PBE+U run on Cr4Ni3CaO12 in Im-3, #204 finished: largest atomic spin magnetic moment = 2.740 Bohr magnetons
PBE run on cubic GaV4S8 finished: largest atomic spin magnetic moment = 1.209 Bohr magnetons [expt.: GaV4S8 (R3m): ordered moment = 0.3 μB (for V, the larger of two sites' moments, at 1.5 K, by neutron diffraction, on a powder)]
PBE run on PbMnO2 in R-3m finished: largest atomic spin magnetic moment = 3.683 Bohr magnetons
optB86b-vdW run on Mn3CdTe4 in P-3m1, #164, P = 3 GPa finished: largest atomic spin magnetic moment = 3.883 Bohr magnetons
r2SCAN run on ScBiFe2O6 in R3 finished: largest atomic spin magnetic moment = 3.957 Bohr magnetons
PBE+U run on SrEuO2 in P4/mmm, #123 finished: largest atomic spin magnetic moment = 6.722 Bohr magnetons
PBE run on VWO4 in Pmma, #51, ferromagnetic (remark: doubtful) finished: largest atomic spin magnetic moment = 1.400 Bohr magnetons
PBE+U run on beta-silver vanadium trioxide in Cm, #8 finished: largest atomic spin magnetic moment = 0.000 Bohr magnetons
PBE run on hexagonal perovskite rubidium nickel trichloride, +1% axial strain in the [0001] direction finished: largest atomic spin magnetic moment = 1.489 Bohr magnetons, strain energy = 0.240 meV per atom, longitudinal stress in uniaxial tension (+) or compression (−) = 0.469 GPa [expt.: unstrained RbNiCl3 (P63/mmc): ordered moment = 1.6 μB (for Ni, extrapolated to 0 K)]
PBE run on MnTiHg2O6 in P4/mmm, #123 finished: largest atomic spin magnetic moment = 2.590 Bohr magnetons
PBE run on Fe2GaO4 in Imma, -1.2% biaxial strain in the (001) plane finished: largest atomic spin magnetic moment = 3.292 Bohr magnetons, strain energy = 1.752 meV per atom, avg. in-plane stress (+ = tension) = -2.235 GPa
HSEsol run on VTaSe5 in P2/m, #10 finished: largest atomic spin magnetic moment = 1.322 Bohr magnetons
PBE run on NiCoMn2Sb2 in R3m, #160, (11-20) biaxial strain, ε = -0.8% finished: largest atomic spin magnetic moment = 3.478 Bohr magnetons, strain energy = 1.386 meV per atom, avg. in-plane stress (+ = tension) = -1.617 GPa
PBE0 run on CrCsP2Se7 in C2, #5, +0.5% axial strain in the [100] direction finished: largest atomic spin magnetic moment = 3.155 Bohr magnetons
PBE run on Fe2BiSbO6 in Cm, #8, (100) biaxial strain, ε = +2% finished: largest atomic spin magnetic moment = 3.936 Bohr magnetons, strain energy = 3.666 meV per atom, avg. in-plane stress (+ = tension) = 2.293 GPa
LDA run on EuCuP in P63/mmc, on the lattice of BaCuP finished: largest atomic spin magnetic moment = 6.595 Bohr magnetons